When Cu1 O1 (P42/mmc) is calculated with DFT (PBE), the unit-cell edge length a is 2.952 Å, the c is 5.160 Å, the D_calc is 5.873 g/cm^3, the average nearest-neighbour interatomic distance is 1.960 Å, the shortest Cu–neighbor distance in the first coordination shell is 1.960 Å and the first-shell Cu bond distance (max.) is 1.960 Å. Experiment gives Cu1 O1 (tenorite, C2/c) a density of 6.4 g/cm³.
We ran r2SCAN meta-GGA on a free-standing 2D crystal of In6 S1 Se5 (ε_biax = -1% in plane) and found that its CBM depth below vacuum is 4.14 eV.
We ran PET-OMat-S+D3(BJ) (machine-learned potential) on LiBiTeO6 (Imma) (+0.5% biaxial strain in the (001) plane) and found that its average volume per atom is 15.9 Å³ per atom.
When Mo1 Se1 Te1 (R3m) is calculated with B3LYP, the calculated minimum vertical band gap is 2.263 eV.
We ran DFT (PBE) on Co1 Mn3 (P4/mmm) (biaxially strained by +3% in the (001) plane) (remark: doubtful) and found that its N(E) within ~0.2 eV of E_F is 0.953 states/eV per atom, its average Fermi velocity is 2.163 10⁵ m/s, its spin polarization near the Fermi level is 55.95 %, its highest spin magnetic moment among all atomic sites is 2.896 μ_B, its strain energy E_s is 16.14 meV/atom and its mean in-plane stress (negative in compression) is 7.243 GPa.
When NbMoCo6 (P-6m2) is calculated with LDA (VWN), the total magnetic moment per atom is 0.00 Bohr magnetons per atom.
We ran DFT-LDA on Zr2CSi (Pmmn) and found that its N(E) within ~0.2 eV of E_F is 0.277 states/eV per atom.
When Mn6 S1 Se4 Te1 (P3m1) (using the Zn6SSe4Te cell parameters) is calculated with DFT (PBEsol), the average nearest-neighbour interatomic distance is 2.425 Å and the avg. NN distance at the Mn site (4 neighbors) is 2.460 Å.
We ran DFT (PBEsol) on perovskite-type RbNbO3 (Amm2) (+1.2% uniaxial strain along [001]) (remark: doubtful) and found that its average nearest-neighbour interatomic distance is 2.080 Å and its shortest O–neighbor distance in the first coordination shell is 1.862 Å.
We ran GFN1-xTB (tight binding) on Ge1 Si6 Sn1 (P-42m) (under 1.5 GPa) and found that its calculated VBM–CBM gap is 0.00 eV.
When Bi1 Pd2 Sb1 (P-6m2) is calculated with DFT (PBE), the unit-cell edge length a is 4.223 Å, the c is 5.750 Å, the D_calc is 10.16 g/cm^3 and the average nearest-neighbour interatomic distance is 2.812 Å.
When Al1 Ga3 N4 (P-43m) (+1.6% biaxial strain in (001), no Poisson relaxation) is calculated with DFT (PBEsol), the calculated minimum vertical band gap is 2.051 eV. Experiment gives Al1 Ga3 N4 (alloy, P63mc) a band gap of 3.95 eV (film, 106 nm, 300 K, spectroscopic ellipsometry).
When Be12 Hf1 (I4/mmm) is calculated with DFT (PBE), the average volume per atom is 9.0 Å³ per atom.
We ran WC on Al1 In1 N3 Y1 (P4mm) (under 12 GPa) and found that its average volume per atom is 11.5 Å³ per atom.
We ran DFT-LDA on D022-TiGa3 (biaxially strained by +0.8% in the (100) plane) and found that its N(E) within ~0.2 eV of E_F is 0.355 states/eV per atom and its average Fermi velocity is 5.556 10⁵ m/s.
We ran r2SCAN meta-GGA on Al1 C2 Mo3 (P63/mmc) (biaxially strained by +1.2% in the (0001) plane) and found that its average volume per atom is 12.6 Å³ per atom.
We ran HSE06@PBE on 2H-WSe2 (P63/mmc) (-0.8% biaxial strain in the (0001) plane) and found that its calculated minimum vertical band gap is 2.298 eV. When WSe2 (P63/mmc) is measured, the smallest direct gap is 1.69 eV (as the energy of the A exciton, extrapolated to 0 K, by reflectance contrast spectroscopy, on a flake 20 nm thick).
We ran r2SCAN meta-GGA on Ag1 Al1 Co1 Pt1 (F-43m) (remark: doubtful) and found that its N(E) within ~0.2 eV of E_F is 0.411 states/eV per atom and its highest spin magnetic moment among all atomic sites is 1.804 μ_B.
We ran r2SCAN meta-GGA on Co1 Fe1 Mn2 (Fm-3m) (remark: doubtful) and found that its average volume per atom is 11.8 Å³ per atom.
We ran RPBE on Mg3ZnS4 (Pm-3m) (-2.25% biaxial strain in the (001) plane, other dimensions held) (remark: without LO-TO splitting) and found that its highest Γ-point phonon frequency is 330 1/cm.
We ran PBE+D3(BJ) on Se4 Sn1 Ta1 (P-3m1) (biaxially strained by -3% in the (0001) plane) and found that its calculated VBM–CBM gap is 0.00 eV.
When S1 Se5 (P1) (uniaxially strained by +2% along [001], zero transverse strain) is calculated with r2SCAN+D3(BJ) (remark: doubtful), the orientationally averaged effective hole mass (harmonic average) is 0.489 m_0.
When SnGe9Si2 (P3m1) (-2.4% biaxial strain in the (0001) plane) is calculated with DFT (PBEsol), the perpendicular strain ε_⊥ along the (0001) normal is 1.400 %.
We ran r2SCAN meta-GGA on Cd1 Pb1 Te2 (R-3m) (under uniaxial strain of +1.2% in the [0001] direction) and found that its strain energy E_s is 0.650 meV/atom and its σ (uniaxial, tension positive) is 0.560 GPa.